self-consistent phonons (a learned potential corrected by r²SCAN, on DFT's structure as the potential relaxed it when warm) gives wurtsalt ZnZrN$_2$ (temperature: 300) a static ω$_{min}$ in the supercell (SCPH, r2SCAN-corrected ML potential, T = 300 K) of 57 cm⁻¹, a static-limit frequency of the lowest-lying mode that doubles the unit cell, from SCPH at 300 K with a machine-learned potential corrected to the r2SCAN level of 57 cm⁻¹, a static frequency of the lowest Γ-point optical phonon at 300 K from SCPH with an r2SCAN-corrected potential of 97 cm⁻¹, a lowest optical phonon frequency at q = 0 in the static limit, if the mode is polar, at 300 K from SCPH with a machine-learned potential corrected to r2SCAN of 97 cm⁻¹, an anharmonicity measure σ including zero-point motion at 300 K from SCPH with an r2SCAN-corrected potential of 0.23 and a volume at 300 K from SCPH with an r2SCAN-corrected machine-learned potential of 12.40 Å³ per atom.

self-consistent phonons (a learned potential corrected by r²SCAN, on DFT's structure as the potential relaxed it when warm) gives tetragonal strontium stannate (temperature: 300) a static ω$_{min}$ in the supercell (SCPH, r2SCAN-corrected ML potential, T = 300 K) of -47 cm⁻¹, a static-limit frequency of the lowest-lying mode that doubles the unit cell, from SCPH at 300 K with a machine-learned potential corrected to the r2SCAN level of -40 cm⁻¹, a static frequency of the lowest Γ-point optical phonon at 300 K from SCPH with an r2SCAN-corrected potential of -47 cm⁻¹, an anharmonicity measure σ including zero-point motion at 300 K from SCPH with an r2SCAN-corrected potential of 0.23, a volume at 300 K from SCPH with an r2SCAN-corrected machine-learned potential of 13.41 Å³ per atom and a SCPH stabilisation temperature with a machine-learned force field corrected to the r2SCAN level of 1920 K. In the lab, SrSnO3 (Pnma) shows a volume of 13.07 Å³/atom (diffraction).

self-consistent phonons (a learned potential corrected by r²SCAN, on DFT's structure as the potential relaxed it when warm) predicts that trigonal CuScS$_2$ (space group #156) (temperature: 300) has a static ω$_{min}$ in the supercell (SCPH, r2SCAN-corrected ML potential, T = 300 K) of 47 cm⁻¹, a static-limit frequency of the lowest-lying mode that doubles the unit cell, from SCPH at 300 K with a machine-learned potential corrected to the r2SCAN level of 47 cm⁻¹, a static frequency of the lowest Γ-point optical phonon at 300 K from SCPH with an r2SCAN-corrected potential of 91 cm⁻¹, a lowest optical phonon frequency at q = 0 in the static limit, if the mode is polar, at 300 K from SCPH with a machine-learned potential corrected to r2SCAN of 91 cm⁻¹, an anharmonicity measure σ including zero-point motion at 300 K from SCPH with an r2SCAN-corrected potential of 0.30 and a volume at 300 K from SCPH with an r2SCAN-corrected machine-learned potential of 18.36 Å³ per atom. When it is measured, the volume is 18.40 Å³/atom (diffraction).

self-consistent phonons (a learned potential corrected by r²SCAN, on DFT's structure as the potential relaxed it when warm) gives tetragonal SrO$_2$ (strontium peroxide) (space group #139) (temperature: 300) a static ω$_{min}$ in the supercell (SCPH, r2SCAN-corrected ML potential, T = 300 K) of 59 cm⁻¹, a static-limit frequency of the lowest-lying mode that doubles the unit cell, from SCPH at 300 K with a machine-learned potential corrected to the r2SCAN level of 62 cm⁻¹, a static frequency of the lowest Γ-point optical phonon at 300 K from SCPH with an r2SCAN-corrected potential of 110 cm⁻¹, an anharmonicity measure σ including zero-point motion at 300 K from SCPH with an r2SCAN-corrected potential of 0.39, a volume at 300 K from SCPH with an r2SCAN-corrected machine-learned potential of 14.25 Å³ per atom and a SCPH phonon free energy at 300 K using a machine-learned potential corrected to r2SCAN of 9.5 meV/atom. When it is measured, the volume is 13.76 Å³/atom (diffraction).